First-principles data

| formula | symmetry | system | method | remark | result | observed |
|---|---|---|---|---|---|---|
| As1 Ba4 Cl5 | Immm | - | DFT (PBEsol) | - | Θ_D (elastic) 185.6 K | - |
| ScCu2Ga3 | P6/mmm | - | r2SCAN+SOC | - | V/N 15.3 Å³/atom | - |
| Mg2Lu2Zr | I4/mmm | - | PET-OMAD-S (machine-learned potential) | - | second-order elastic constant C44 44.74 GPa; Poisson's ratio (Hill) 0.250; v_L (polycrystal) 3.577 km s⁻¹; transverse elastic wave velocity in the polycrystal 2.066 km s⁻¹; Θ_D (elastic) 235.5 K | - |
| HP1-silicon disulfide | - | +1.6% axial strain in the [010] direction | rVV10 | without LO-TO splitting | top zone-centre optical mode 568 1/cm | unstrained SiS2 (bulk chain structure of edge-sharing tetrahedra, Ibam): highest zone-centre phonon 630 cm⁻¹ (Raman) |
| Al1 Au1 | P-6m2 | periodic 1/1 multilayer | WC | - | density of states within about 0.4 eV of the Fermi energy 0.330 states/eV per atom | - |
| B1 Ga3 P4 | Pmm2 | - | DFT (PBEsol) | - | v_L (polycrystal) 6.755 km s⁻¹; transverse elastic wave velocity in the polycrystal 4.010 km s⁻¹; Θ_D (elastic) 507.6 K | - |
| Al1 Co2 Si1 | Fm-3m | (110) in-plane biaxial strain of -0.8% | r2SCAN meta-GGA | - | net spin moment 0.31 μ_B/atom | - |
| Se1 Sn1 Sr2 Te3 | Ama2 | - | MACE-MPA-0 (machine-learned potential) | - | compression modulus 23 GPa | - |
| Au7 Ge1 | Fm-3m | - | DFT-LDA | - | density of states within about 0.2 eV of the Fermi energy 0.275 states/eV per atom | - |
| Cu1 P1 S1 | Pnma | - | AM05 | - | V/N 17.1 Å³/atom | - |
| γ''-NbNi3 | I4/mmm | +1% uniaxial strain along [110] | HSE06 hybrid DFT | - | lowest optical-branch frequency at the BZ center (negative for an imaginary mode) 184.7 1/cm | - |
| Co3 Ru3 Ta1 W1 | P4mm | - | rSCAN | - | density of states within about 0.2 eV of the Fermi energy 0.782 states/eV per atom | - |
| Ba2 O6 Ru1 Sr1 | R-3 | - | DFT (PBEsol) | not the ground state | net spin moment 0.20 μ_B/atom | - |
| Cl6 Sn1 Zn1 | R-3 | - | SevenNet-l3i5 (machine-learned potential) | - | lowest optical-branch frequency at the BZ center (negative for an imaginary mode) 42.65 1/cm | - |
| Mg2 O1 S3 Zr1 | Cm | - | optPBE-vdW | doubtful: the cell and its end members may not have kept one structure | enthalpy of mixing ΔH_mix from the C2/m end members Mg2ZrO4 and Mg2ZrS4 64.47 meV/atom | - |
| Ga1 In1 S2 | I4/mcm | - | DFT (PBEsol) | - | density of states within about 0.2 eV of the Fermi energy 0.072 states/eV per atom; Hill shear modulus 25.48 GPa; Hill Young's modulus E_H 62.75 GPa; second-order elastic constant C11 72.91 GPa; second-order elastic constant C12 24.20 GPa; second-order elastic constant C13 12.03 GPa | - |